Calculated properties

Calculations on Na2Li2OS (R-3m) with HSE06@PBE yield a calculated minimum direct band gap of 2.903 eV.

With DFT-PBEsol, we obtain for orthorhombic tridymite (silica) (C222<sub>1</sub>, No. 20) (+4.5% strain along [010], no Poisson relaxation) a calculated minimum direct band gap of 5.473 eV. As measured, unstrained SiO2 (P42/mnm) has an optical gap of 8.75 eV (single crystal, 290 K, optical absorption threshold).

Calculations on α-NaH2N (Fddd) (+4.5% uniaxial strain along [001]) with HSE06@PBE yield a calculated minimum direct band gap of 3.326 eV.

Calculations on ScGe<sub>2</sub>TaO<sub>6</sub> (Fm-3m, No. 225) (at p = 8 GPa) with DFT-PBE yield a calculated minimum direct band gap of 1.769 eV.

With GW (G₀W₀@PBE), we obtain for ordered Ba<sub>0.5</sub>Ca<sub>0.5</sub>O (P-6m2, No. 187) a calculated minimum direct band gap of 4.363 eV.

With HSE06@PBE, we obtain for ordered In<sub>0.5</sub>Ga<sub>0.5</sub>S (R3m, No. 160) (in the unit cell of InGaSe<sub>2</sub>) a calculated minimum direct band gap of 1.124 eV.

Calculations on sodium bromide (NaBr) (Fm-3m, No. 225) (in the unit cell of AgBr) with WC yield a calculated minimum direct band gap of 4.624 eV. Experimentally, unstrained NaBr (Fm-3m) has a band gap of 7.1 eV.

With GW (G₀W₀@PBE), we obtain for ordered MoS<sub>0.5</sub>Se<sub>1.5</sub> (P3m1, No. 156) a calculated minimum direct band gap of 1.598 eV.